First-principles data

When the (10-10) facet of wurtzite AsIn (space group P63mc, #186) (3.7 Å slab) is calculated with r²SCAN+rVV10, the ionization potential is 5.28 eV. Experimentally, AsIn (F-43m) has an ionisation energy of 5.31 eV (photothreshold). When In3O6Sc (space group R3, #146) is calculated with SevenNet-0 (machine-learned potential), the formation energy from the elements is -2.07 eV/atom. We ran HSE06@PBE on the (010) facet of orthorhombic F2Pb (3.9 Å slab) and found that its calculated min. direct gap is 5.888 eV. In the lab, bulk F2Pb (CaF2 type, Fm-3m) shows a band gap of 5.0 eV (approximate). We ran MACE-MPA-0 (machine-learned potential) on La3O4Zn (space group P-43m, #215) and found that its average volume per atom is 22.8 Å3/atom. We ran MACE-MPA-0 (machine-learned potential) on C3Ta2V (space group P-3m1, #164) and found that its average volume per atom is 10.5 Å3/atom. When the (010) facet of C3NbTaTi (space group Imm2, #44) (8.8 Å slab) is calculated with PBEsol, the work function is 3.75 eV. We ran PBE+rVV10L on AuPd (space group R-3m, #166) and found that its electronic DOS in a window of about ±0.4 eV centered on the Fermi energy is 0.679 states/eV per atom. When P2W (space group C2/m, #12) is calculated with PBE, the electronic DOS in a window of about ±0.2 eV centered on the Fermi energy is 0.266 states/eV per atom. When neutral Zn on the Cd site (next to 1 S and 3 Se) in ordered Cd0.75Zn0.25S0.5Se0.5 (space group P3m1, #156) (32 atoms/cell) is calculated with HSE06@PBE, the calculated maximum bandgap in the neighbourhood of the Fermi energy is 1.620 eV and the calculated HOMO-LUMO gap is 1.620 eV. When the (110) facet of periclase (MgO) (14.9 Å slab) is calculated with PBE0@PBE, the calculated min. direct gap is 4.505 eV. In experiments on bulk MgO (Fm-3m), the band gap is 7.7 eV (approximate). We ran r2SCAN on the (001) surface of Fe4Co (space group C2/c) (8.8 Å film) (remark: doubtful) and found that its electronic DOS in a window of about ±0.2 eV centered on the Fermi energy is 1.697 states/eV per atom. We ran WC on substitutional Sb on the Si site (site 3 of 4) in CSi (space group Cm, #8) (site fraction 1/16) (remark: doubtful: it includes the strain energy of another functional's geometry) and found that its substitutional energy is 3.96 eV. When a neutral O interstitial in Ba2AlTaO6 (space group P4/mmm) (30-atom cell, from the pure elements) is calculated with SevenNet-l3i5 (machine-learned potential), the E_form is 0.96 eV. When substitutional Se on the Br site in CdI2-type Br2Mg (-0.5% (0001) epitaxial strain, dopant fraction 1/18) is calculated with PBE+D3(BJ), the lattice parameter along the a axis is 3.795 Å, the c is 6.222 Å, the average of the 3 shortest interatomic distances from the doping site is 2.606 Å and the relative change in volume per atom is -0.973 %. We ran PBEsol on C2GeSi2Sn2Ti (space group P3m1, #156) and found that its electronic DOS in a window of about ±0.4 eV centered on the Fermi energy is 0.447 states/eV per atom, its spin polarization near the Fermi level is 30.51 % and its maximum local spin moment is 1.282 μ_B. We ran r2SCAN on the (110) facet of monoclinic Ge2In2O7 (15.7 Å slab) and found that its ionization potential is 7.71 eV. We ran LDA on a two-dimensional structure of CdCl2 (space group R-3m, #166) (1L) and found that its cleavage energy Ecl is 0.11 J m-2. We ran r2SCAN on neutral Ge on the Se site (next to 3 Ge and 3 Se) in GeSb2Se4 (space group R-3m, #166) (28-atom cell, chemical potentials of the pure elements) (remark: doubtful: it includes the strain energy of another functional's geometry) and found that its E_form is -0.11 eV. We ran PET-OMAD-S (machine-learned potential) on wurtzite ZnSe (space group P63mc) and found that its average volume per atom is 22.4 Å3/atom. Measurements on it find a volume of 22.39 Å³/atom (diffraction). When the (001) facet of ordered Sc0.8In0.2N (space group I4/m, #87) (6.8 Å slab) is calculated with PBEsol, the CBM depth below vacuum is 2.83 eV. When a neutral Mo vacancy defect in 2H-MoTe2 (space group P63/mmc, #194) (24 atoms/cell) is calculated with rev-vdW-DF2, the avg. 1NN radial relaxation around the defect (+ outward, − inward) is -0.069 Å and the largest host-atom relaxation distance is 0.083 Å. We ran PBE on substitutional B on the C site in AlCZr2 MAX phase (space group P63/mmc, #194) (12.5% B doping) (remark: doubtful: the average over energy may be far from the value at the Fermi level itself, and can even change the other way) and found that its electronic DOS in a window of about ±0.4 eV centered on the Fermi energy is 0.439 states/eV per atom. When substitutional P on the S site (site 5 of 6) in ordered MoS1.5Se0.25Te0.25 (space group P3m1, #156) (site fraction 1/18) is calculated with LDA (remark: doubtful), the net spin magnetisation per cell is 0.013 μ_B and the maximum local spin moment is 0.004 μ_B. When CuSe2 (space group Pnnm) is calculated with PBEsol, the average volume per atom is 18.9 Å3/atom. Experimentally, it has a volume of 20.40 Å³/atom (diffraction).